Task: estimate the PET-OMAD-S (machine-learned potential) result for Ti2Hf2C3N (space group R-3m, #166).
Answer: volume 11 Å³ per atom

Task: estimate the revPBE+D3 result for Mg2SiGeO6 (space group R3, #146).
Answer: volume 10 Å³ per atom

Q: What does MACE-MPA-0 (machine-learned potential) give for the titanium ruthenium oxide TiRuO4 (space group P-42_1m, #113)?
A: The volume is 11 Å³ per atom.

Task: estimate the r2SCAN result for the indium gallium arsenide In3Ga2As5 (space group Imm2, #44).
Answer: volume 26 Å³ per atom

Q: What does MACE-MPA-0 (machine-learned potential) give for ferroelectric LiNbO3 (space group R3c)?
A: The volume is 11 Å³ per atom.
When it is measured, the volume is 10.63 Å³/atom (293 K, diffraction).

Task: estimate the PBE+D3(BJ) result for In2Al2AsSb3 (space group Cmm2, #35).
Answer: volume 30 Å³ per atom

Q: What does MACE-MPA-0 (machine-learned potential) give for AlInScYO6 (space group R3, #146)?
A: The volume is 12 Å³ per atom.

Task: estimate the rev-vdW-DF2 result for Hf2ZrSSe5 (space group Cm).
Answer: volume 25 Å³ per atom

Q: What does PBEsol give for Mn2Sb (space group P4/nmm) (remark: not the ground state)?
A: The volume is 15 Å³ per atom.

Q: What does r2SCAN give for the titanium vanadium silicide TiVSi4 (space group Amm2, #38)?
A: The volume is 13 Å³ per atom.

Task: estimate the PBEsol result for Re2CrMoO12 (space group I4/mmm).
Answer: volume 13 Å³ per atom

Q: What does MACE-MPA-0+D3(BJ) (machine-learned potential) give for the barium strontium hafnium oxide BaSrHf2O6 (space group P4/mmm, #123)?
A: The volume is 14 Å³ per atom.

Task: estimate the PET-OMat-S (machine-learned potential) result for PbSnSi4Ge6 (space group Cm, #8).
Answer: volume 25 Å³ per atom

Q: What does MACE-MPA-0 (machine-learned potential) give for the scandium gallium aluminum sulfide Sc2GaAlS6 (space group R3, #146)?
A: The volume is 20 Å³ per atom.

Task: estimate the PBE result for Hf4C2N (space group F222, #22).
Answer: volume 14 Å³ per atom

Task: estimate the PET-MAD-S 1.6 (machine-learned potential) result for MnP-type PdGe (space group Pnma, #62).
Answer: volume 16 Å³ per atom
Experiment gives PdGe (Pnma) a volume of 15.75 Å³/atom (diffraction).

Task: estimate the PBEsol result for Hg3SeTe2 (space group P3m1).
Answer: volume 33 Å³ per atom

Q: What does PBE give for the magnesium zinc oxide MgZnO2 (space group I4_1/amd, #141)?
A: The volume is 10 Å³ per atom.

Q: What does r²SCAN+D3(BJ)-ATM give for MoRu intermetallic (space group Pm-3m, #221) (remark: doubtful)?
A: The volume is 15 Å³ per atom.

Q: What does LDA give for WAu (space group Pm-3m)?
A: The volume is 16 Å³ per atom.

Task: estimate the PBEsol result for FeB-type TiSi (space group Pnma, #62).
Answer: volume 15 Å³ per atom

Q: What does PBE give for In6As5P (space group Cm, #8)?
A: The volume is 29 Å³ per atom.

Task: estimate the RPBE result for Al6SbAs4P (space group Cm, #8).
Answer: volume 25 Å³ per atom

Q: What does MS2 give for cubic diamond (C)?
A: The volume is 6 Å³ per atom.
As measured, it has a volume of 5.67 Å³/atom (diffraction).